Within PBEsol, NiCo2S4 (Fd-3m) (-1% biaxial strain in the (001) plane) is found to have a volume of 13.7 Å³/atom.
NbRh4Al (F-43m) was studied in LDA, where its electronic DOS in a window of about ±0.2 eV centered on the Fermi energy equals 0.821 states/eV per atom.
Co3Rh5 (P4/mmm) was studied in r²SCAN+rVV10, where its electronic DOS in a window of about ±0.2 eV centered on the Fermi energy equals 1.150 states/eV per atom, its spin polarisation of the electronic states near the Fermi level equals -7.33 % and its highest spin magnetic moment among all atomic sites equals 2.132 μB.
Within PBEsol, Mg2Sc2Co (I4/mmm) is found to have an elastic stiffness constant C13 of 53.14 GPa, an elastic stiffness constant C33 of 52.43 GPa, an elastic stiffness constant C44 of 48.65 GPa, a magnetocrystalline anisotropy energy (positive for an easy axis) of 0.001 meV atom⁻¹, an E_MCA/V (easy axis positive) of 0.011 MJ/m³ and an orbital contribution to the magnetic moment of the most magnetic element of 0.034 μB.
FeB (Cmcm) (spins parallel) was studied in PBEsol+SOC, where its highest spin magnetic moment among all atomic sites equals 1.175 μB and its maximum on-site orbital magnetic moment (absolute value) equals 0.020 μB. In the lab, FeB (Pnma) shows an ordered moment of 1.1 μB (for Fe, 4 K, magnetisation).
Within HSE06, Ba2SrAlO (P4/mmm) is found to have a bulk modulus B0 of 35 GPa.
Mn3Cu2Mg3 (Immm) was studied in PBEsol, where its electronic DOS in a window of about ±0.2 eV centered on the Fermi energy equals 0.801 states/eV per atom, its spin polarisation of the electronic states near the Fermi level equals -49.91 % and its highest spin magnetic moment among all atomic sites equals 3.431 μB.
Within r2SCAN, alpha-N (Pa-3) (remark: doubtful: it includes the strain energy of another functional's geometry) is found to have a ΔE (vs. P63/mmc phase) of -9.83 meV atom⁻¹.
Ba3Pd2Zn2 (Immm) was studied in r2SCAN, where its cell length a equals 4.467 Å, its lattice parameter b equals 4.641 Å, its lattice constant c equals 20.29 Å, its D_calc equals 5.967 g cm⁻³ and its nearest-neighbor distance averaged over all atoms equals 2.942 Å.
Within PBEsol, BaFBr (P4/nmm) (on the lattice of BaFCl) is found to have an εs of 7.7.
Within MACE-MPA-0 (machine-learned potential), VCrB4 (Pmma) is found to have a lowest ω_opt(Γ) (< 0 if imaginary) of 122.7 1/cm.
Within HSE06, TaCu2 (I4/mmm) is found to have an electronic DOS in a window of about ±0.2 eV centered on the Fermi energy of 0.664 states/eV per atom and a mean magnitude of the group velocity on the Fermi surface of 6.192 10⁵ m/s.